r²SCAN predicts that MnNi7 in Fm-3m (-0.75% biaxial strain in the (001) plane) (remark: without LO-TO splitting) has a maximum zone-center phonon frequency (no LO-TO splitting) of 324 cm-1.
r²SCAN gives tetragonal Sc2Co in I4/mcm, No. 140 an E_form of -0.16 eV/atom. Experimentally, it has a formation enthalpy of -80.2 kJ/mol (give or take 0.02, by direct synthesis calorimetry).
HSE06 gives Sr3Ca3CoCu2Al3 in Cm (at 2 GPa) a density of electronic states g(E) within roughly 0.4 eV on either side of the Fermi level of 0.692 states/eV per atom.
PBEsol gives AgMgBO3 in P-1 a bulk modulus B0 of 118 GPa.
HSE06 predicts that SrInBi in P3m1 has a calculated smallest direct gap of 0.683 eV.
r²SCAN gives tetragonal TaAu in P4/nmm, No. 129 (+2.4% axial strain along [100] at fixed cross-section) an avg. NN distance rNN of 2.876 angstrom, a min. Au–1NN distance of 2.876 angstrom and a maximum first-shell bond length around gold of 3.031 angstrom.
DD-RSH-CAM predicts that tetragonal LaHgAsO in P4/nmm, No. 129 has a calculated smallest direct gap of 0.997 eV.
B3PW91 predicts that rhombohedral ordered Mg0.4Zn0.6S in R3m, No. 160 has a calculated bandgap of 3.84 eV.
HSE06 predicts that hexagonal PtCuGa in P6_3/mmc, No. 194 has a calculated bandgap of 0.00 eV.
PET-OMat-S (machine-learned potential) predicts that tetragonal Ta2NbRu2Cu in P4mm, No. 99 (remark: doubtful: it relaxed to a cell whose proportions differ from the given one's by over 8%) has a bulk modulus B0 of 215 GPa.
r2SCAN+D3(BJ) predicts that triclinic PdPtSn2S8 in P-1, No. 2 (ε_biax = +2.4% in the (100) plane) has a cell parameter a of 5.850 angstrom, a b-axis lattice constant of 7.345 angstrom, a lattice constant c of 7.346 angstrom, a crystallographic density Dx of 5.178 g/cm³, an avg. NN distance rNN of 2.437 angstrom and a min. S–1NN distance of 2.399 angstrom.
PET-OMAD-S (machine-learned potential) predicts that SnSi5 in I-4m2 (at 1.5 GPa) has a mean κ_lat (T = 300 K) of 28.46 W m⁻¹ K⁻¹, a 300 K lattice thermal conductivity (LTC) transverse to the c axis of 33.38 W m⁻¹ K⁻¹ and a lattice thermal conductivity (κxx + κyy + κzz)/3 at 300 K with one isotope per element of 30.34 W m⁻¹ K⁻¹.
r2SCAN+rVV10 gives tetragonal Cs2PbCl3I in I4mm, No. 107 (remark: doubtful: it includes the strain energy of another functional's geometry) an E_form of -1.85 eV/atom.
r²SCAN predicts that monoclinic ordered Al0.5Sc0.5N in C2/m, No. 12 (ε_biax = -3% in the (100) plane) has a maximum first-shell bond length around aluminum of 2.131 angstrom and an εzz (z normal to the (100) plane) of 1.027 %.
r²SCAN predicts that orthorhombic MgTiO3 in Cmcm, No. 63 has an effective mass of electrons of 1.21 m₀.
r2SCAN-L gives cubic Ti3Ru in Fm-3m, No. 225 (remark: doubtful: the cells may be in different spin or electronic states, so their differences needn't come from the stated change) a volume per atom of 15.5 Å^3/atom.
HSE06 predicts that CaAgBi in F-43m has a calculated bandgap of 0.00 eV.
HSE06+BSE predicts that M'-type LuTaO4 (remark: doubtful) has a lowest direct exciton binding energy of 1.089 eV, an E_opt (first bright exciton) of 5.192 eV and a refractive index n at 589 nm with electron-hole interaction of 2.205.
LDA+SOC predicts that cubic MnCoNiTl in F-43m, No. 216 (with the lattice vectors of MnCoNiSn) has a total magnetic moment per atom of 1.21 μB per atom.
r²SCAN gives Rb2CrH5 in P4/mmm (remark: not the ground state; doubtful) an effective mass of electrons of 0.77 m₀.
HSE06 gives Cu4Bi in I4/m an E_form of 0.12 eV/atom.
PBEsol gives cubic perovskite KTaO3 (under uniaxial strain of +2.4% in the [001] direction) a lowest Γ-point phonon frequency excluding acoustic modes (imaginary reported as negative) of -200.7 cm-1, an average high-frequency dielectric constant of 5.495, a directionally averaged long-wavelength refractive index of 2.344 and a Δn (ne − no) of 0.020. Measurements on unstrained KTaO3 (Pm-3m) find an electronic permittivity of 4.3 (single crystal, infrared reflectivity) and a refractive index of 2.152 (single crystal, refractive index at 1539 nm).
r²SCAN gives monoclinic NiPtPd8Bi2 in C2/m, No. 12 (at 6 GPa) a volume per atom of 15.5 Å^3/atom.
PBEsol predicts that tetragonal ordered Mg0.5Zn0.5Lu in P4/mmm, No. 123 has a crystallographic density Dx of 8.083 g/cm³, an avg. NN distance rNN of 3.027 angstrom, a cell parameter a of 3.467 angstrom, a lattice constant c of 7.513 angstrom and a mean bond length between the Lu site and its 13 nearest neighbours of 3.226 angstrom.
optB88-vdW predicts that NbW4 in I4/m has a volume per atom of 16.5 Å^3/atom.
vdW-DF3-opt2 predicts that orthorhombic VCu in Pmma, No. 51 (with the lattice vectors of VPt) has a density of electronic states g(E) within roughly 0.2 eV on either side of the Fermi level of 1.072 states/eV per atom and a Fermi-surface average of vF of 2.694 10⁵ m/s.
r2SCAN+D3(BJ) gives monoclinic CaInGe in C2/m, No. 12 (with the lattice vectors of SrInGe) a density of electronic states g(E) within roughly 0.2 eV on either side of the Fermi level of 0.248 states/eV per atom.
SOGGA gives orthorhombic MgRuGa in Pmmm, No. 47 a calculated bandgap of 0.00 eV.
r²SCAN gives orthorhombic LaYPt2 in Amm2, No. 38 (ε_biax = +1.6% in the (001) plane) a density of electronic states g(E) within roughly 0.2 eV on either side of the Fermi level of 0.640 states/eV per atom, a Fermi-surface average of vF of 4.914 10⁵ m/s, a strain-induced change in total energy of 4.715 meV/atom and an average in-plane stress (σxx + σyy)/2 (tensile > 0) of 1.934 GPa.
r²SCAN predicts that hexagonal ScPtGa in P-6m2, No. 187 has a basal-plane resistivity scaling figure of merit (ρ0λ) of 16.30 10⁻¹⁶ Ω m² and a ρλ figure of merit for c-axis transport of 9.921 10⁻¹⁶ Ω m².
r2SCAN+D3(BJ) predicts that monoclinic MoSTe in Cm, No. 8 (+3% axial strain along [010] at fixed cross-section) (remark: without LO-TO splitting) has a maximum zone-center phonon frequency (no LO-TO splitting) of 407 cm-1.
PBEsol gives orthorhombic ordered SnS1.5Se0.5 in Ima2, No. 46 (ε_biax = -3% in the (001) plane, all other strains zero) a strain-induced change in total energy of 14.00 meV/atom and an average in-plane stress (σxx + σyy)/2 (tensile > 0) of -3.340 GPa.